ReVUB$_6$ in Imm2 by the learned potential PET-OMATPES, at its own relaxed structure and not DFT's -> V$_0$ (MLIP-relaxed structure) 9.75 Å3/atom, ML-potential energy of formation for structures optimised with the same potential -0.580 eV per atom, MLIP energy above competing phases (MLIP-relaxed structures) 66 meV atom⁻¹
Tl2HfO2F2 in I4/mmm by HSE06 -> magnetization M 0.00 Bohr magnetons per atom
ZnGa2GeN4 in I-4 by PBEsol, quasi-harmonic to first order -> direction-averaged linear CTE at 300 K from PBEsol 4.2 ppm/°C, average linear thermal expansion coefficient from 300 to 1000 K calculated with PBEsol 5.7 ppm/°C, PBEsol Grüneisen parameter γ at 300 K 0.87, thermal pressure coefficient αK_T at 300 K (PBEsol) 2.26 MPa/K
Ni$_8$MnSb in I4$_1$/a by PBE -> enthalpy of formation -0.06 eV per atom
BaLi$_2$Ge in Pmmn by PBE -> density 3.67 g/cm³, formation energy ΔE$_{cp}$ relative to the most competing phases -17 meV atom⁻¹, cohesive energy per atom 2.62 eV per atom, total density of states (TDOS) at E$_F$ 0.12 per eV per atom
Mg$_2$BaLi$_2$Ge$_2$ in R-3m by HSE06 -> computed VBM–CBM gap 0.00 eV
AlB2-type VB$_2$ by PBE -> density 5.12 g/cm³, formation energy ΔE$_{cp}$ relative to the most competing phases -73 meV atom⁻¹, cohesive energy per atom 6.71 eV per atom, total density of states (TDOS) at E$_F$ 0.42 per eV per atom; vs expt.: density = 5.1 g/cm³ (hexagonal, X-ray), cohesive energy = 6.43 eV per atom (hexagonal, atomization energy from thermochemical data at 298 K)
TiAgF$_5$ in C2 by r2SCAN -> density 3.79 g/cm³, cohesive energy per atom 4.65 eV per atom
kotoite-type Ni$_3$B$_2$O$_6$ by HSE06 -> magnetization M 0.00 Bohr magnetons per atom
Ni$_2$WNbB$_2$ in P2$_1$/m by PBE -> atomic volume 10.7 Å3/atom
Cs$_3$Fe$_4$O$_7$(OH)·H$_2$O in P1 by PBE -> density 4.26 g/cm³, formation energy ΔE$_{cp}$ relative to the most competing phases -18 meV atom⁻¹, cohesive energy per atom 4.37 eV per atom
HfSe$_2$O$_6$ in P2$_1$/c by PBE -> computed min. direct gap 4.26 eV
Au$_2$Hg$_3$S$_4$ in C222 by HSE06 -> computed VBM–CBM gap 0.00 eV
LaCoO3 in Pnma, no spin by r2SCAN+U -> enthalpy of formation -2.53 eV per atom; vs expt.: LaCoO3 (R-3c): formation enthalpy = -1232 kJ/mol (powder, 298.15 K, acid solution calorimetry)
IrTeI in P3m1 by rev-vdW-DF2 -> computed VBM–CBM gap 0.50 eV
K3LuI6 in C2 by HSE06 -> computed min. direct gap 4.85 eV
Cs2ScRe(CN)6 in Fm-3m, no spin by r2SCAN -> enthalpy of formation -0.53 eV per atom
YO$_2$H in P6$_3$mc by a learned potential, which relaxed it where DFT didn't -> MLIP-relaxed volume 10.59 Å3/atom, MLIP formation energy of the MLIP-relaxed structure -2.794 eV per atom, MLIP E$_{hull}$ (MLIP-relaxed structure) 172 meV atom⁻¹
BeTiP$_2$O$_8$ in C2 by r2SCAN -> bulk modulus B 11 GPa
Lu$_4$B$_2$O$_9$ in P2$_1$/c by PBE0 -> atomic volume 11.4 Å3/atom
Rb3Ag3Nb2S8 in C2 by r2SCAN+rVV10 -> atomic volume 27.6 Å3/atom
PbLi$_2$I$_4$ in P3m1 by optB86b-vdW -> atomic volume 36.7 Å3/atom
SnSrBa in Pnma by HSE06 -> magnetization M 0.00 Bohr magnetons per atom
Zn$_5$IrRu$_2$ in Pnma by the learned potential PET-MAD, at its own relaxed structure and not DFT's -> V$_0$ (MLIP-relaxed structure) 13.47 Å3/atom, ML-potential energy of formation for structures optimised with the same potential -0.079 eV per atom, MLIP energy above competing phases (MLIP-relaxed structures) 146 meV atom⁻¹